We ran r²SCAN+U+rVV10 on Ti2O3 [C2/c] and found that its average volume per atom is 10.6 A^3/atom. Experiment gives Ti2O3 (R-3c) a volume of 10.53 Å³/atom (diffraction).

We ran r²SCAN+U on Cr<sub>2</sub>NbO<sub>6</sub> [Pc] and found that its average volume per atom is 10.4 A^3/atom.

We ran r2SCAN meta-GGA on Sc6Ir2B [P4/mmm] and found that its average volume per atom is 20.3 A^3/atom.

We ran r2SCAN meta-GGA on YFe3Si2 [P63/mmc] and found that its average volume per atom is 15.0 A^3/atom.

When beta-GeSe<sub>2</sub> is calculated with r²SCAN+rVV10, the average volume per atom is 29.4 A^3/atom.

We ran r²SCAN+U on Y<sub>2</sub>NiSiO<sub>6</sub> [Pnma] and found that its average volume per atom is 12.6 A^3/atom.

When Fe<sub>2</sub>AlC [P6<sub>3</sub>/mmc] is calculated with r2SCAN meta-GGA, the average volume per atom is 10.5 A^3/atom.

When GeSi2N4 [Pnma] is calculated with r2SCAN meta-GGA, the average volume per atom is 11.3 A^3/atom.

We ran r2SCAN meta-GGA on CoNi<sub>5</sub>Si<sub>3</sub> [P2<sub>1</sub>/m] and found that its average volume per atom is 10.6 A^3/atom.

When TaWTe<sub>5</sub> [C2/m] (no spin) is calculated with r²SCAN+rVV10, the average volume per atom is 26.9 A^3/atom.

When Al4SiC2 [P63/mmc] is calculated with r2SCAN meta-GGA, the average volume per atom is 12.5 A^3/atom.

We ran r²SCAN+rVV10 on Al<sub>3</sub>O<sub>4</sub> [C2/c] and found that its average volume per atom is 9.3 A^3/atom.

When SrCo<sub>2</sub>NbN<sub>3</sub> [P4/nmm] is calculated with r2SCAN meta-GGA, the average volume per atom is 13.5 A^3/atom.

We ran HSE06 hybrid DFT on Ag<sub>4</sub>O(NO<sub>3</sub>)<sub>2</sub> [P-4n2] and found that its average volume per atom is 17.3 A^3/atom.

We ran r²SCAN+rVV10 on BeAl<sub>2</sub>As<sub>2</sub>Te [P3m1] and found that its average volume per atom is 22.7 A^3/atom.

We ran r²SCAN+rVV10 on Y2PtSe4 [P21/c] and found that its average volume per atom is 23.7 A^3/atom.

We ran r2SCAN meta-GGA on Mn<sub>2</sub>C [Pbcn] and found that its average volume per atom is 10.5 A^3/atom.

When CaAgSe<sub>2</sub> [C2/m] is calculated with r2SCAN meta-GGA, the average volume per atom is 23.8 A^3/atom.

We ran r2SCAN meta-GGA on Sc<sub>3</sub>In<sub>2</sub>N<sub>5</sub> [R3m] and found that its average volume per atom is 13.1 A^3/atom.

We ran r²SCAN+U on Ni<sub>7</sub>O<sub>8</sub> [P-3m1] and found that its average volume per atom is 9.5 A^3/atom.

When Al2GeSb2 [Pmm2] is calculated with r²SCAN+rVV10, the average volume per atom is 27.9 A^3/atom.

We ran r2SCAN meta-GGA on GaTiN<sub>2</sub> [P3m1] and found that its average volume per atom is 10.9 A^3/atom.

When Mn3FeB2 [Fmm2] is calculated with r2SCAN meta-GGA, the average volume per atom is 9.6 A^3/atom.

When Sc<sub>3</sub>MoN<sub>5</sub> [P-1] is calculated with r2SCAN meta-GGA, the average volume per atom is 12.1 A^3/atom.

We ran r²SCAN+U on Ni<sub>2</sub>TiO<sub>4</sub> [Fd-3m] and found that its average volume per atom is 10.4 A^3/atom.

When GaGeO<sub>3</sub> [P-31m] (no spin) is calculated with r2SCAN meta-GGA, the average volume per atom is 12.4 A^3/atom.

We ran r²SCAN+rVV10 on CuGa<sub>2</sub>RhS<sub>5</sub> [Cm] and found that its average volume per atom is 18.9 A^3/atom.

We ran r2SCAN meta-GGA on Cu<sub>5</sub>O<sub>7</sub> [C2/c] and found that its average volume per atom is 9.9 A^3/atom.

We ran r2SCAN meta-GGA on CoMnGaCrN<sub>4</sub> [Amm2] and found that its average volume per atom is 9.9 A^3/atom.

We ran r²SCAN+rVV10 on ScAg3Sb2 [P4mm] and found that its average volume per atom is 21.8 A^3/atom.

We ran r²SCAN+rVV10 on GaHfSbO<sub>6</sub> [P-31c] and found that its average volume per atom is 12.7 A^3/atom.

When BiSc<sub>3</sub>O<sub>6</sub> [Pbcm] is calculated with r²SCAN+rVV10, the average volume per atom is 12.6 A^3/atom.